First-principles data

CoAl5 in P4/mmm by MACE-MPA-0 (machine-learned potential) => G_Hill 37.79 GPa, polycrystalline Young's modulus (Hill) 100.5 GPa, elastic tensor component C11 162.4 GPa, elastic tensor component C12 70.79 GPa, elastic tensor component C13 74.27 GPa, elastic tensor component C33 128.0 GPa
Al2 Cu4 Sc1 Ti1 in P4/mmm by PBEsol (remark: without LO-TO splitting) => maximum zone-center phonon frequency (no LO-TO splitting) 325 cm^-1
InGaSTe2 in Cc, -0.5% biaxial strain in the (001) plane by r2SCAN => longest center-to-vertex distance in the Te coordination polyhedron 2.856 Å, out-of-plane strain normal to (001) 0.163 %
Al1 In1 P1 Sb1 in Cm by PET-OMAD-S (machine-learned potential) => elastic Debye temperature θ_D 269.7 K
BN in Fmm2 by PBE0 => theoretical direct band gap 6.663 eV; vs measured: BN (hexagonal (layered), P63/mmc): smallest direct gap 6.42 eV (film, 300 K, photocurrent excitation spectroscopy)
As1 Ga3 P2 in I-4m2, (001)-plane biaxial strain: -2% by PBEsol => softest optical mode frequency at q = 0 (negative if unstable) 76.96 cm^-1
In3 Na1 P2 Te2 in P-4m2 by PET-OMAD-S (machine-learned potential) => E_f -0.34 eV atom⁻¹
Hg1 Se6 Zn5 in C222 by PBEsol => hole conductivity effective mass (directional harmonic mean) 0.179 m0, G_Hill 25.50 GPa, polycrystalline Young's modulus (Hill) 67.34 GPa, ν_H 0.320, longitudinal wave velocity of the polycrystalline aggregate 4.029 km s⁻¹
Sc2RuNi in P4/mmm, at 20 GPa by vdW-DF3-opt2 => atomic volume 14.0 A^3/atom
Co1 Hf1 Mn1 Rh1 in F-43m by PET-OMat-S (machine-learned potential) => B_0 150 GPa
F4 Mo1 N2 in P-1, +0.8% axial strain in the [100] direction by LDA => magnetic moment per atom 0.29 μ_B/atom
Br4 K3 Tl1 in Pm-3m by r2SCAN => B_0 17 GPa
Cs2K2BeSb2 in R-3m by PET-MAD-S 1.6 (machine-learned potential) => atomic volume 45.8 A^3/atom
Al1 As1 B1 Sb1 in Pmm2, (001)-plane biaxial strain: +1% by PBEsol => atomic volume 20.9 A^3/atom
B1 Hf5 N4 in I4/m, external pressure of 6 GPa by r2SCAN (remark: without LO-TO splitting) => maximum zone-center phonon frequency (no LO-TO splitting) 698 cm^-1
Al3 As4 Bi1 Ga2 In1 Sb1 in Cm by optB86b-vdW (remark: doubtful: it includes the strain energy of another functional's geometry) => energy of mixing ΔE_mix (reference states: InGa2Al3As4Sb2 and InGa2Al3As4Bi2, both in space group Cm) 2.972 meV per atom
Li1 Ni1 Sc1 Si1 in F-43m by PBEsol => atomic volume 12.9 A^3/atom
In4 S1 Se3 Te2 in R3m by rVV10 => average DOS within approximately ±0.2 eV of the Fermi level 0.272 states/eV per atom
C1 Co2 Ru1 Sc1 in P4/mmm by HISS (remark: doubtful) => atomic volume 12.4 A^3/atom
GeSi5 in Imm2, -0.75% uniaxial strain along [010] by PET-MAD-S 1.6 (machine-learned potential) => atomic volume 20.5 A^3/atom
Co1 Fe1 Si1 Ti1 in F-43m, +1.5% biaxial (001) strain at constant perpendicular cell length by MACE-MPA-0 (machine-learned potential) => strain-induced change in total energy 8.837 meV per atom, average of the two in-plane principal stresses (tension taken as positive) 7.835 GPa
Ga1 In3 Te10 in Cm by HSE06+D3(BJ) => theoretical bandgap energy 1.25 eV
Mg1 Se5 Sn4 in R-3m, (0001)-plane biaxial strain: +0.5% by PET-OMat-S (machine-learned potential) (remark: without LO-TO splitting) => maximum zone-center phonon frequency (no LO-TO splitting) 226 cm^-1
Ge1 S1 Tl2 in I-42d by PBEsol (remark: without LO-TO splitting) => maximum zone-center phonon frequency (no LO-TO splitting) 210 cm^-1
Cu8 Ni1 Pt1 in P4/m, (001)-plane biaxial strain: +1.6% by r²SCAN+rVV10+SOC (remark: doubtful) => average DOS within approximately ±0.2 eV of the Fermi level 0.426 states/eV per atom
Pt1 S1 Se3 Zr1 in P3m1, (0001)-plane biaxial strain: +1.5% by rVV10 => softest optical mode frequency at q = 0 (negative if unstable) 27.99 cm^-1
Mg3Pt2Au in P4/mmm, -1.5% biaxial strain in the (110) plane by r2SCAN => average DOS within approximately ±0.2 eV of the Fermi level 0.227 states/eV per atom, strain-induced change in total energy 4.385 meV per atom, average of the two in-plane principal stresses (tension taken as positive) -3.106 GPa
As1 O6 P1 Sn1 in P312, at the lattice parameters of SnVAsO6 by HISS (remark: doubtful) => theoretical bandgap energy 1.70 eV
Hg3 Mg1 Te5 Zn1 in R3m by PET-OMAD-S (machine-learned potential) => elastic tensor component C44 10.34 GPa, ν_H 0.363, longitudinal wave velocity of the polycrystalline aggregate 2.935 km s⁻¹, transverse sound velocity v_t of the polycrystalline aggregate 1.359 km s⁻¹, elastic Debye temperature θ_D 142.0 K
Cd3 Mn2 Se1 Te4 in I-4m2 by PET-OMat-S+D3(BJ) (machine-learned potential) (remark: not the ground state) => B_0 42 GPa
Y2SiMoO8 in I-4, +2.4% biaxial strain in the (001) plane, other dimensions held by HSE06 => theoretical bandgap energy 3.61 eV
LaTaGe in P4/nmm by PBEsol => elastic tensor component C33 113.2 GPa, elastic tensor component C44 14.41 GPa, orientationally averaged unscreened plasma frequency 2.940 eV, basal-plane Drude plasma energy ħω_p 3.251 eV, Drude plasma energy ħω_p along the c axis 2.189 eV, direction-averaged resistivity scaling figure of merit (ρ_0λ) 21.46 10⁻¹⁶ Ω m²